Simulation summary

Co6Pd [P-3m1], biaxially strained by +1.5% in the (0001) plane
functional: PET-OMat-S (machine-learned potential)
cell volume per atom: 12 Å³/atom

CsCl-type YZn
functional: PBEsol
cell volume per atom: 22 Å³/atom
lab value: volume = 22.56 Å³/atom (diffraction)

B2 ZrRu, biaxially strained by -2.4% in the (001) plane
functional: PBE
cell volume per atom: 17 Å³/atom
lab value: unstrained ZrRu (Pm-3m): volume = 17.21 Å³/atom (diffraction)

Sn2Ge2SeS [P4mm]
functional: PET-OMAD-S (machine-learned potential)
cell volume per atom: 22 Å³/atom

Ta3N5 [Cmcm], -1.2% biaxial strain in the (001) plane
functional: PBE
cell volume per atom: 13 Å³/atom
lab value: unstrained Ta3N5 (Cmcm): volume = 12.73 Å³/atom (diffraction)

TlGaSSe [P-6m2], +2% [11-20] uniaxial strain
functional: rVV10
cell volume per atom: 27 Å³/atom

TeSe3 [P4/mmm]
functional: PBEsol
cell volume per atom: 24 Å³/atom

Zr5C2N3 [R-3m]
functional: PBE
cell volume per atom: 13 Å³/atom

Sr2CaMoO6 [Fm-3m], at p = 2 GPa
functional: MACE-MPA-0 (machine-learned potential)
cell volume per atom: 14 Å³/atom
lab value: Sr2CaMoO6 (P21/c) at ambient pressure: volume = 13.79 Å³/atom (diffraction)

GaSe [P-6m2]
functional: LDA
cell volume per atom: 24 Å³/atom
lab value: volume = 24.14 Å³/atom (diffraction)

SrMgO2 [R-3m]
functional: rigid-ion Morse (force field)
cell volume per atom: 13 Å³/atom

HgPbSSe [Pmm2]
functional: PBE
cell volume per atom: 34 Å³/atom

Fe2Ni2N [P4/mmm], biaxially strained by -1.2% in the (001) plane
functional: MACE-MPA-0 (machine-learned potential)
cell volume per atom: 10 Å³/atom

Ca3Pb [Pm-3m]
functional: PBEsol
cell volume per atom: 31 Å³/atom

SrCr2As2 [I4/mmm]
functional: PET-OMat-S (machine-learned potential)
remark: doubtful: it relaxed to a cell whose proportions differ from the given one's by over 8%
cell volume per atom: 20 Å³/atom

Y3BiO4Se2 [Amm2], biaxially strained by +0.5% in the (010) plane
functional: LDA
cell volume per atom: 17 Å³/atom

ScCuTi2O6 [I-42m]
functional: r2SCAN
cell volume per atom: 11 Å³/atom

TiNbRu4Al2 [R-3m], biaxially strained by -1% in the (0001) plane
functional: PBE
cell volume per atom: 14 Å³/atom

cotunnite (PbCl2), biaxially strained by +4.5% in the (001) plane
functional: PBEsol
cell volume per atom: 27 Å³/atom
lab value: unstrained PbCl2 (Pnma): volume = 25.91 Å³/atom (diffraction)

IrRh2Co9 [P-62m], biaxially strained by +0.75% in the (0001) plane
functional: MACE-MPA-0 (machine-learned potential)
cell volume per atom: 12 Å³/atom

δ-WN [P-6m2]
functional: LDA
cell volume per atom: 10 Å³/atom
lab value: volume = 10.23 Å³/atom (diffraction)

PtNiGe2 [Pmc2_1], biaxially strained by +2.4% in the (001) plane
functional: PBE
cell volume per atom: 16 Å³/atom

NbMo2 [I4/mmm]
functional: PBE
cell volume per atom: 16 Å³/atom

Zr2Ti2CoPt [C2/m], biaxially strained by -2% in the (100) plane
functional: PET-OMat-S (machine-learned potential)
cell volume per atom: 17 Å³/atom

NaCl-type BaO
functional: r2SCAN
cell volume per atom: 22 Å³/atom

AuCuSn2 [Pnnm], -2% [010] uniaxial strain
functional: PBE
cell volume per atom: 22 Å³/atom

Mn2PAs [Pmc2_1], biaxially strained by +1.5% in the (001) plane
functional: SevenNet-0 (machine-learned potential)
cell volume per atom: 13 Å³/atom

Pt4S3Se5 [P3m1], P3m1 order with 38% unlike pairs
functional: r²SCAN+D3(BJ)
cell volume per atom: 20 Å³/atom

GeO2 [I4_1/amd]
functional: PBE
cell volume per atom: 11 Å³/atom
lab value: GeO2 (P42/mnm): volume = 9.26 Å³/atom (diffraction)

Zr2NbAl9 [C2/m]
functional: MACE-MPA-0 (machine-learned potential)
cell volume per atom: 17 Å³/atom

MgZnHf2O6 [R3], -2.4% biaxial strain in the (0001) plane
functional: PET-OMAD-S (machine-learned potential)
cell volume per atom: 11 Å³/atom

Ga4SeS3 [P3m1]
functional: PET-OMat-S+D3(BJ) (machine-learned potential)
cell volume per atom: 22 Å³/atom